- Ac4Sb3F3 in R-3m: DFT (r2SCAN) formation energy -2.64 eV atom⁻¹
- Hf5TlB8Bi in P3m1: DFT (PBEsol) formation energy -0.85 eV atom⁻¹
- K2Ba5Nb8O26 in C2/m: DFT (r2SCAN) formation energy -3.02 eV atom⁻¹
- KCuS in Cmcm: r2SCAN+rVV10 formation energy -0.85 eV atom⁻¹
- V9S in Cmcm: DFT (r2SCAN) formation energy -0.24 eV atom⁻¹
- Ta8Si5 in C2/c: DFT (PBEsol) formation energy -0.62 eV atom⁻¹
- Ba2RhTaO6 in Fm-3m: DFT (r2SCAN) formation energy -2.73 eV atom⁻¹
- Sr4MnO6 in R-3c: DFT (PBEsol) formation energy -2.62 eV atom⁻¹
- La3Al5O12 garnet: hybrid DFT (HSE06) formation energy -3.31 eV atom⁻¹
- SrCaN in R-3m: vdW-DF-cx formation energy -0.77 eV atom⁻¹
- LiTb2Ni2 in P4/mbm: DFT (r2SCAN) formation energy -0.26 eV atom⁻¹
- Y3TiO6 in Ia-3: r2SCAN+U formation energy -3.72 eV atom⁻¹
- K3CuSnSi3 in Pmn21: DFT (r2SCAN) formation energy -0.14 eV atom⁻¹
- Ni4Ta2O9 in P-3c1: r2SCAN+U formation energy -2.15 eV atom⁻¹
- La3Mg3Ni2Ag in P-62m: DFT (PBEsol) formation energy -0.25 eV atom⁻¹
- Pt15Zn13Al4 in P4mm: DFT (r2SCAN) formation energy -0.70 eV atom⁻¹
- Rb4Ta5W10N20 in Pmm2: r2SCAN+rVV10 formation energy -0.81 eV atom⁻¹
- ZnBe3Se3S in Pmn21: r2SCAN+rVV10 formation energy -0.95 eV atom⁻¹
- CsCuS4 in P212121: hybrid DFT (HSE06) formation energy -0.51 eV atom⁻¹
- Li2CuGeS4 in I-42m: DFT (r2SCAN) formation energy -0.78 eV atom⁻¹
- PdIn in P6/mmm: DFT (r2SCAN) formation energy -0.55 eV atom⁻¹ [lab value: PdIn (Pm-3m): formation enthalpy -122.8 kJ/mol (powder, 320 K, liquid-tin solution calorimetry)]
- V8CoAl in P4/mmm: DFT (r2SCAN) formation energy -0.11 eV atom⁻¹
- Cs4Zr15C12S6 in P-3: r2SCAN+rVV10 formation energy -1.18 eV atom⁻¹
- MgZnO2 in Pna21: DFT (r2SCAN) formation energy -2.27 eV atom⁻¹
- Ga3Al5Sb8 in P-4: r2SCAN+rVV10 formation energy -0.22 eV atom⁻¹
- La12ThAl3N6 in P4/mmm: DFT (r2SCAN) formation energy -1.03 eV atom⁻¹
- Hg20BeS21 in P3: HSEsol formation energy -0.30 eV atom⁻¹
- Cs3La4AgTe8 in R3m: DFT (r2SCAN) formation energy -1.62 eV atom⁻¹
- Ni7Pd3 in C2/m: DFT (r2SCAN) formation energy 0.04 eV atom⁻¹
- Ti5O(AsO4)6 in P-31c: hybrid DFT (HSE06) formation energy -2.04 eV atom⁻¹
- Li2SrSiO4 in Ama2: DFT (r2SCAN) formation energy -2.88 eV atom⁻¹
- CaLa5Si12ON21 in P1: hybrid DFT (HSE06) formation energy -1.46 eV atom⁻¹